First-principles data

NaCa3Mn4Te8 (space group P-3m1) by r²SCAN (remark: the magnetic order is undecided) → largest atomic moment 4.45 μB, magnetisation 0.00 T, size of the spin polarisation at Fermi level 0.00 %, lead of parallel spins over the best other order -1.8 meV per magnetic atom
Hg2Os2O7 (space group Fd-3m) by r²SCAN → largest atomic moment 1.00 μB, magnetisation 0.00 T, lead of parallel spins over the best other order -150 meV per magnetic atom
GeW2O7 (space group P21) by r2SCAN+U+rVV10 → largest atomic moment 0.40 μB, magnetisation 0.00 T, lead of parallel spins over the best other order -11 meV per magnetic atom
Ba2SrFeN3 (space group P21/m) by r²SCAN → largest atomic moment 1.59 μB, magnetisation 0.00 T, lead of parallel spins over the best other order -58 meV per magnetic atom
Fe12BP5 (space group P-62m, hexagonal) by r²SCAN → largest atomic moment 2.55 μB, magnetisation 1.35 T, size of the spin polarisation at Fermi level 21 %, lead of parallel spins over the best other order 41 meV per magnetic atom
SrMnZr2O6 (space group R3, rhombohedral) by r2SCAN+U → largest atomic moment 4.29 μB, magnetisation 0.00 T, lead of parallel spins over the best other order -3 meV per magnetic atom
ZrRu2O5 (space group Cmcm) by r²SCAN (remark: the magnetic order is undecided) → largest atomic moment 0.62 μB, magnetisation 0.00 T, size of the spin polarisation at Fermi level 0.00 %, lead of parallel spins over the best other order -1 meV per magnetic atom
Mn2IrPd2Zn (space group P4/mmm, tetragonal) by r²SCAN → largest atomic moment 3.93 μB, magnetisation 0.05 T, size of the spin polarisation at Fermi level 11 %, lead of parallel spins over the best other order -200 meV per magnetic atom
O'3-NaNiO2 (space group C2/m, monoclinic) by r²SCAN (remark: the magnetic order is undecided) → largest atomic moment 0.83 μB, magnetisation 0.30 T, lead of parallel spins over the best other order 0.0 meV per magnetic atom; vs measured: ordered moment 1 μB (monoclinic Jahn-Teller distorted layered structure, powder, for Ni, neutron diffraction)
Ca2NiCoN2 (space group P42/mnm) by r²SCAN → largest atomic moment 1.20 μB, magnetisation 0.13 T, size of the spin polarisation at Fermi level 99 %, lead of parallel spins over the best other order 18 meV per magnetic atom
NaBiAlOsO6 (space group R3, rhombohedral) by HSE → largest atomic moment 1.39 μB, magnetisation 0.00 T, lead of parallel spins over the best other order -32 meV per magnetic atom
LaMnF6 (space group P21/c, monoclinic) by r2SCAN+U → largest atomic moment 3.25 μB, magnetisation 0.00 T, lead of parallel spins over the best other order -17 meV per magnetic atom